Simulation summary

At the WC level, Sr2TiRuO6 (P4/mbm) (+1% biaxial strain in the (001) plane) shows a density of states within about 0.4 eV of the Fermi level of 0.304 states/eV per atom, a spin polarisation near the Fermi level of -20.78 % and a largest spin moment on one atom of 1.061 μB.
At the DFT (LDA) level, La2AlRuO6 (#123) shows a volume of 11 Å³/atom.
Experiment gives PtO2 (P-3m1) a band gap of 1.3 eV (film, optical). According to vdW-DF-cx, rutile PtO2 has a calculated band gap of 0.0 eV.
At the DFT-PBE level, LiBiO3 (#167) (remark: without LO-TO splitting) shows a highest zone-center phonon frequency of 585 cm-1.